First-principles data

## Ba2RhPtBi4 [#38]
r2SCAN+rVV10 results
stiffness coefficient c44: 22.8 GPa
stiffness coefficient c55: 19.5 GPa
stiffness coefficient c66: 22.6 GPa

## Ti2MnCoRh2Ga2 [#115]
r2SCAN meta-GGA results
logarithmic volume derivative of the magnetic moment: 1.05
hydrostatic bulk modulus: 164 GPa

## alpha-strontium orthophosphate [#166]
r2SCAN meta-GGA results
rigidity modulus: 49.4 GPa
modulus of elasticity: 127 GPa
Poisson ratio: 0.28
density: 4.52 g/cm³
hydrostatic bulk modulus: 96.2 GPa
elastic anisotropy (universal index): 0.36
experiment: density = 4.53 g/cm³ (trigonal), bulk modulus = 89.5 GPa (powder, room-temperature synchrotron XRD in multianvil press to 20 GPa)

## YInGe [Cmcm]
r2SCAN meta-GGA results
ρλ product along the least favorable axis: 30.4 ×10⁻¹⁶ Ω m²

## MgCo [#227]
r2SCAN meta-GGA results
shortest Co–Co distance: 2.42 Å
distance between the nearest magnesium and cobalt atoms: 2.80 Å

## AgCd3Zr3F20 [#176]
r2SCAN meta-GGA results
E_form: -3.22 eV atom⁻¹

## BaAl2Sb2O7 [#155]
r2SCAN shifted to the HSE06 gap results
long-wavelength index of refraction: 1.82
optical dielectric constant: 3.29
refractive index at 589 nm: 1.86
long-wavelength refractive-index anisotropy: 0.085
birefringence at a wavelength of 589 nm: 0.101
νd: 26

## YSeF (yttrium fluoroselenide) [#194]
r2SCAN meta-GGA results
E_form: -3.18 eV atom⁻¹

## TiVN2 [#123]
r2SCAN meta-GGA results
DOS at the Fermi level: 0.34 per eV per atom

## Rb4TlF5 [#79]
r2SCAN shifted to the HSE06 gap results
direct absorption onset at α = 1 μm⁻¹: 5.91 eV
calculated absorption onset energy minus bandgap: 0.14 eV
direct absorption onset at α = 10 μm⁻¹: 5.91 eV
α_direct at λ = 589 nm: 0.00 per μm
ideal PCE at 0.5 μm absorber thickness (direct transitions only): 0.0 %

## C21H15FO [#5]
r2SCAN+rVV10 results
Vzz(O): -17.1 ×10²¹ V/m²
ηQ(O): 0.88
absolute value of the nuclear quadrupole coupling constant of oxygen: 10.6 MHz
highest O NQR frequency: 2.85 MHz
Vzz(F): 27.2 ×10²¹ V/m²
ηQ(F): 0.18

## RbAuSe3 [#15]
r2SCAN+rVV10 results
E_form: -0.52 eV atom⁻¹

## BaSrMgTe3 [#62]
r2SCAN+rVV10 results
bulk elastic modulus: 33 GPa

## YZr3Zn4 [R-3m]
r2SCAN meta-GGA results
4d-projected electron count per Y site in the occupied bands: 2.7
occupied Y 4d band centre relative to EF: -1.79 eV
4d-projected electron count per Zr site in the occupied bands: 3.5
occupied Zr 4d band centre relative to EF: -1.51 eV
3d-projected electron count per Zn site in the occupied bands: 9.9
occupied Zn 3d band centre relative to EF: -7.16 eV

## NbPtGa [#194]
r2SCAN meta-GGA results
DOS at the Fermi level: 0.55 per eV per atom

## Pu2H2I3Br [#156]
HSE06 hybrid DFT results
calculated VBM–CBM gap: 2.76 eV

## Tl3ZnBr5 [#140]
r2SCAN+rVV10 shifted to the HSE06 gap results
direct absorption onset at α = 1 μm⁻¹: 3.75 eV
calculated absorption onset energy minus bandgap: 0.07 eV
direct absorption onset at α = 10 μm⁻¹: 4.10 eV
α_direct at λ = 589 nm: 0.00 per μm
ideal PCE at 0.5 μm absorber thickness (direct transitions only): 0.4 %

## Sc5CoAu4 [#123]
r2SCAN meta-GGA results
3d-projected electron count per Sc site in the occupied bands: 1.9
occupied Sc 3d band centre relative to EF: -2.27 eV
3d-projected electron count per Co site in the occupied bands: 7.8
occupied Co 3d band centre relative to EF: -2.05 eV
5d-projected electron count per Au site in the occupied bands: 9.6
occupied Au 5d band centre relative to EF: -5.25 eV

## Y2Co2Zn15 [#166]
r2SCAN meta-GGA results
orbital-resolved DOS at EF for Y 4d (eV⁻¹ per Y atom): 0.77
orbital-resolved DOS at EF for Co 3d (eV⁻¹ per Co atom): 0.73
orbital-resolved DOS at EF for Zn 3d (eV⁻¹ per Zn atom): 0.008

## NbPt8Ga2 [#12]
r2SCAN meta-GGA results
ρλ product along the least favorable axis: 21.3 ×10⁻¹⁶ Ω m²

## Lu2Mo3O12 (lutetium molybdate) [#15]
r2SCAN shifted to the HSE06 gap results
direct absorption onset at α = 1 μm⁻¹: 4.69 eV
calculated absorption onset energy minus bandgap: 0.15 eV
direct absorption onset at α = 10 μm⁻¹: 4.88 eV
α_direct at λ = 589 nm: 0.00 per μm
ideal PCE at 0.5 μm absorber thickness (direct transitions only): 0.0 %

## Sc3CoAl3Ge2 [#189]
r2SCAN meta-GGA results
orbital-resolved DOS at EF for Sc 3d (eV⁻¹ per Sc atom): 0.48
orbital-resolved DOS at EF for Co 3d (eV⁻¹ per Co atom): 0.48
orbital-resolved DOS at EF for Al 3p (eV⁻¹ per Al atom): 0.13
orbital-resolved DOS at EF for Ge 4s (eV⁻¹ per Ge atom): 0.009
orbital-resolved DOS at EF for Ge 4p (eV⁻¹ per Ge atom): 0.067

## SrRhAl5 [#123]
r2SCAN meta-GGA results
interband contribution to ε2 at 0.5 eV: 32
interband contribution to ε2 at 0.75 eV: 33
interband contribution to ε2 at 1 eV: 29
interband contribution to ε2 at 1.25 eV: 25
interband contribution to ε2 at 1.5 eV: 23
interband contribution to ε2 at 2 eV: 24

## Cs2NiU3O12 [#166]
r2SCAN+U shifted to the HSE06 gap results
long-wavelength index of refraction: 2.27
optical dielectric constant: 5.14
refractive index at 589 nm: 2.52
long-wavelength refractive-index anisotropy: 0.181
birefringence at a wavelength of 589 nm: 0.316
direct absorption onset at α = 1 μm⁻¹: 2.39 eV

## NbCoZn2 [#216]
r2SCAN meta-GGA results
calculated VBM–CBM gap: 0.00 eV

## LaAl(PO4)2 [P-3]
r2SCAN meta-GGA results
Bader volume averaged over La sites: 18.0 Å3
Bader volume averaged over Al sites: 3.1 Å3
Bader volume averaged over P sites: 2.7 Å3
Bader volume averaged over O sites: 14.1 Å3

## YTh2P3 [#71]
r2SCAN meta-GGA results
interband contribution to ε2 at 3 eV: 7.4
interband contribution to ε2 at 5 eV: 9.3

## Zr2PdGa [Amm2]
r2SCAN meta-GGA results
Bader volume averaged over Zr sites: 15.9 Å3
Bader volume averaged over Pd sites: 23.4 Å3
Bader volume averaged over Ga sites: 21.2 Å3

## MgCd2UO6 [P21/c]
r2SCAN shifted to the HSE06 gap results
index of refraction at 589 nm for light polarized 7° from the c-axis: 2.11
real part of the refractive index for E ∥ b at 589 nm: 2.15
refractive index at 589 nm nearly normal to the bc plane: 2.15

## Ca6AgAl [#139]
r2SCAN meta-GGA results
stiffness coefficient c11: 43.8 GPa
stiffness coefficient c12: 12.1 GPa
stiffness coefficient c13: 18.8 GPa
stiffness coefficient c33: 32.1 GPa
stiffness coefficient c44: 20.1 GPa
stiffness coefficient c66: 15.2 GPa

## SrGa2Se4 (strontium selenogallate) [#66]
r2SCAN+rVV10 results
Vzz(Sr): 2.49 ×10²¹ V/m²
ηQ(Sr): 0.51
absolute value of the nuclear quadrupole coupling constant of strontium: 18.4 MHz
highest Sr NQR frequency: 3.00 MHz
Vzz(Ga): -2.07 ×10²¹ V/m²
ηQ(Ga): 0.45

## Zr5Fe4Zn [P4/mmm]
r2SCAN meta-GGA results
calculated VBM–CBM gap: 0.00 eV